When (NS2Cl2)2(S2O3) (#1) is calculated with r²SCAN+D3, the E_form is -0.2 eV per atom. We ran DFT-PBE on Li2AlB2F2 (#160) and found that its magnetic moment is 0.0 Bohr magnetons per atom. When LiAlSiS4 (#82) is calculated with GW (G₀W₀@r²SCAN), the theoretical E_gap is 5.3 eV. We ran r²SCAN+U on LiAgCrF6 (#5) and found that its magnetic moment is 0.2 Bohr magnetons per atom. When URhC2 (#59) (without spin polarization) is calculated with DFT-r2SCAN, the E_form is -0.1 eV per atom. When MgWTeO6 (P21212) is calculated with DFT-PBE, the ρ is 5.65 g cm⁻³, the formation energy ΔE_cp relative to the most competing phases is 32 meV per atom and the cohesive energy (E_coh) is 5.37 eV per atom. Measurements on TeO2 (P41212) find a volume of 14.70 Å³/atom (diffraction). When TeO2 (Fdd2) is calculated with DFT-r2SCAN, the volume per atom is 16 A^3/atom. When KLiZnCl4 (#3) is calculated with r²SCANh, the volume per atom is 26 A^3/atom. When HfVI6 (#162) is calculated with r²SCAN+rVV10, the maximum local magnetic moment is 2.51 Bohr magnetons, the net magnetization is 0.00 T and the FM stabilisation energy against the most favourable competing order is -35 meV per magnetic atom. We ran DFT-HSE06 on elpasolite Cs2NaScBr6 (#225) and found that its theoretical min. direct gap is 4.54 eV. We ran r²SCAN+rVV10 on CaPdO2 (C2/m) and found that its ρ is 5.72 g cm⁻³, its formation energy ΔE_cp relative to the most competing phases is 117 meV per atom and its cohesive energy (E_coh) is 5.00 eV per atom. We ran DFT-r2SCAN on Zr3MoO8 (#121) (without spin polarization) and found that its volume per atom is 11 A^3/atom.